Simulation summary

HSE06 predicts that Al$_4$CuCo$_3$ [#123] (remark: without LO-TO splitting) has a maximum zone-center phonon frequency (no LO-TO splitting) of 430 cm^-1.
mBEEF gives tetragonal rutile tin dioxide (-3% uniaxial strain parallel to [110]) a volume of 11.9 Å³/atom. When unstrained SnO2 (P42/mnm) is measured, the volume is 11.92 Å³/atom (diffraction).
optB86b-vdW predicts that ZrPdGe [P63mc] has an enthalpy of formation of -0.84 eV atom⁻¹.
PBEsol predicts that RuW [#221] (in the TiRu lattice) (remark: doubtful) has a maximum site-projected spin moment of 0.372 μ_B.
r2SCAN predicts that Co8N [Fm-3m] (remark: without LO-TO splitting) has a maximum zone-center phonon frequency (no LO-TO splitting) of 507 cm^-1.
GFN1-xTB (tight binding) gives Mo$_2$WNbSe$_8$ [#25] a N(E) within ~0.4 eV of E$_F$ of 0.375 states/eV per atom, a G$_H$ of 25.57 GPa, an isotropic Young's modulus in the Voigt–Reuss–Hill (VRH) scheme of 65.47 GPa and a Voigt-Reuss-Hill Poisson ratio ν$_{VRH}$ of 0.280.
PBEsol gives HfSr$_2$O$_4$ [#55] (+1.5% (001) biaxial strain) a min. optical phonon freq. at Γ (imag. as negative) of 59.27 cm^-1.
HSE06 gives Ga$_2$YGe$_2$ [#164] (remark: doubtful: it includes the strain energy of another functional's geometry) an enthalpy of formation of -0.40 eV atom⁻¹.
rev-vdW-DF2 gives In$_2$BiSbTe$_6$ [#8] (remark: doubtful: it includes the strain energy of another functional's geometry) an enthalpy of formation of -0.20 eV atom⁻¹.
HSE06 gives AuPdPtZr [#47] (remark: doubtful: it relaxed to a cell whose proportions differ from the given one's by over 8%) a min. optical phonon freq. at Γ (imag. as negative) of 73.43 cm^-1.
LDA predicts that HfTiAuCu [P4mm] has a theoretical band gap E$_g$ of 0.00 eV.
r2SCAN gives Cu$_2$Zn$_3$V [#123] a N(E) within ~0.2 eV of E$_F$ of 0.421 states/eV per atom, an orientationally averaged unscreened plasma frequency of 6.017 eV, an in-plane Drude plasma frequency of 6.516 eV, a bare c-axis plasma frequency ω$_p$,c of 4.869 eV, a product of resistivity and electron mean free path, averaged over directions of 9.290 10⁻¹⁶ Ω m² and a basal-plane resistivity scaling figure of merit (ρ$_{0λ}$) of 8.185 10⁻¹⁶ Ω m².
PBEsol predicts that RuZrLiP [#216] has an elastic modulus C$_{44}$ of 82.00 GPa, a Voigt-Reuss-Hill Poisson ratio ν$_{VRH}$ of 0.330, a v$_L$ (polycrystal) of 6.037 km/s, a speed of sound (shear waves, polycrystal) of 3.038 km/s and a θ$_D$ from elastic constants of 422.7 K.
PBEsol predicts that In$_2$CuAuO$_4$ [#187] (pressure: 4 GPa) (remark: without LO-TO splitting) has a maximum zone-center phonon frequency (no LO-TO splitting) of 715 cm^-1.
HISS+SOC gives SnCsH [#11] an effective mass of electrons of 0.21 m_0.
DD-r2SCANH gives ScInAl2N4 [P-4m2] (at 10 GPa) a theoretical band gap E$_g$ of 3.82 eV.
EAM (force field) predicts that AgPt2Cu [Pmmm] has a volume of 14.2 Å³/atom.
GFN1-xTB (tight binding) predicts that 2H-SiC [P63mc] (+1.2% shear strain between [11-20] and [1-100]) (remark: without LO-TO splitting) has a maximum zone-center phonon frequency (no LO-TO splitting) of 712 cm^-1. In the lab, unstrained SiC (3-layer polytype, F-43m) shows a highest zone-centre phonon of 795 cm⁻¹ (Raman).
HSE12s predicts that tungsten phosphide [#187] has a theoretical band gap E$_g$ of 0.00 eV. In the lab, WP (B31, Pnma) shows a band gap of 0 eV (a metal, no gap).
r2SCAN predicts that Ni$_5$Ta [#65] has a unit cell dimension a of 3.596 Å, a cell parameter along the b axis of 10.60 Å, a lattice constant c of 3.615 Å, a ρ$_{calc}$ of 11.43 g/cc, a mean NN distance of 2.492 Å and a smallest first-neighbour distance of tantalum of 2.524 Å.
PET-OMAD-S (machine-learned potential) predicts that Zr6Ta3Ir2Rh [Cmmm] (+0.75% biaxial strain in the (100) plane) has a volume of 18.5 Å³/atom.
sX-LDA gives iridium monoboride [#194] a N(E) within ~0.2 eV of E$_F$ of 0.102 states/eV per atom.
r2SCAN gives Al$_2$In$_3$P$_5$ [#119] (+1% (001) biaxial strain) a min. optical phonon freq. at Γ (imag. as negative) of 59.73 cm^-1, an average ε$_∞$ of 8.647 and a mean long-wavelength refractive index of 2.941.
r2SCAN+SOC gives InSc$_3$B$_4$ [#47] an enthalpy of formation of -0.75 eV atom⁻¹.